Task: estimate the HSE06 result for the (101) face of BeCdSn2As4 (I-4) (outermost layer half a plane of Cd, subsurface As, from the bulk band edges).
Answer: ionization energy 5.0 eV

Task: estimate the HSE06 result for the (31-1) face of SbS2 (C2/m) (outermost layer S, subsurface Sb, from the bulk band edges).
Answer: ionization energy 5.5 eV

Q: What does r2SCAN give for the (11-1) face of Cu2ZnSiTeSe3 (Cm) (outermost layer half a plane of Zn, subsurface Se, from the bulk band edges)?
A: The ionization energy is 5.0 eV.

Q: What does HSE06 give for the (24-1) face of Zn2WO4 (C2/c) (outermost layer half a plane of O, subsurface Zn, ZnWO2, half a plane of O and 2 O, from the bulk band edges)?
A: The ionization energy is 5.9 eV.

Task: estimate the r2SCAN result for the (001) surface of Na2Pr4O2Cl9 (P21/m) (ending in Cl over 2 Na, from the bulk band edges) (remark: 4f levels left out).
Answer: ionization energy 2.5 eV

Q: What does r2SCAN give for the (100) face of CaMg(AsO4)F (C2/c) (outermost layer O, subsurface O and CaMgAsF, from the bulk band edges)?
A: The ionization energy is 7.8 eV.

Q: What does HSE06 give for the (110) face of ZnSnP2 (P-4m2) (outermost layer half a plane of P, subsurface ZnSn, from the bulk band edges)?
A: The ionization energy is 5.7 eV.
As measured, ZnSnP2 (I-42d) has an ionisation energy of 5.2 eV.

Q: What does HSE06 give for the (100) surface of SrSnS3 (Pnma) (ending in S over Sr, from the bulk band edges)?
A: The ionization energy is 6.4 eV.